Computed values

MgZr3Pt2CuAl2 (Amm2) was studied in PET-OMat-S (machine-learned potential), where its volume per atom equals 17.9 Å³/atom.

Within GGA-PBEsol, Ag2ZnSnS4 (I-42m) (+1.5% biaxial strain in (001), no Poisson relaxation) is found to have an E(ε) − E(0) of 4.065 meV/atom and an average in-plane stress (σxx + σyy)/2 (tensile > 0) of 1.888 GPa.

Mg2ScPd3 (P4/mmm) (+1.5% uniaxial strain along [110]) was studied in r²SCAN+SOC, where its D(E) averaged from about 0.2 eV below to about 0.2 eV above EF equals 0.423 states/eV per atom, its E(ε) − E(0) equals 1.457 meV/atom and its uniaxial stress (+ tensile, − compressive) equals 1.681 GPa.

Within HSE06, Pt5Sn (P-62m) is found to have a D(E) averaged from about 0.2 eV below to about 0.2 eV above EF of 0.478 states/eV per atom, an isotropic shear modulus μ (Hill approximation) of 42.65 GPa, a polycrystalline Young's modulus (Hill) of 120.8 GPa, an elastic tensor component C11 of 323.9 GPa, an elastic tensor component C12 of 216.4 GPa and an elastic tensor component C13 of 187.3 GPa.

NiAs-type MgTe (P63/mmc) (+1.5% biaxial strain in (0001), no Poisson relaxation) was studied in GGA-PBEsol, where its wavenumber of the lowest-lying optical phonon at the Brillouin zone centre (negative if imaginary) equals 90.07 cm-1, its average high-frequency dielectric constant equals 9.110, its long-wavelength refractive index n∞ averaged over polarisation directions equals 3.018 and its birefringence Δn (ne − no) equals 0.022.

Within PBEsol+DMFT, TiN (P63/mmc) is found to have a maximum long-time d-shell magnetic moment in the paramagnetic phase of 0.091 Bohr magnetons, a maximum equal-time d-shell moment of 1.401 Bohr magnetons and a quasiparticle mass enhancement factor m*/mb of 1.197.

ordered AlP0.25As0.5Sb0.25 (R3m) was studied in SCAN, where its mh* (harmonic average over directions) equals 0.275 m₀.

CuCdGaS3 (Cm) ((001) biaxial strain, ε = +3%) was studied in HSE06, where its computed energy gap equals 1.34 eV.

Within r²SCAN+rVV10, orthorhombic tridymite (SiO2) (C2221) ((001) biaxial strain, ε = -0.5%) is found to have a volume per atom of 14.1 Å³/atom. Experiment gives unstrained SiO2 (C2221) a volume of 15.08 Å³/atom (diffraction).

Ti2AgIn (P4/mmm) was studied in MS-PBEl, where its net magnetic moment μ equals 0.58 μ_B/atom.

Gd3Na2InS6 (C2/m) was studied in GGA-PBEsol, where its avg. NN distance at the In site (6 neighbors) equals 3.022 angstrom.

Ag2Ir5 (I4/mmm) was studied in r²SCAN, where its wavenumber of the lowest-lying optical phonon at the Brillouin zone centre (negative if imaginary) equals 59.45 cm-1.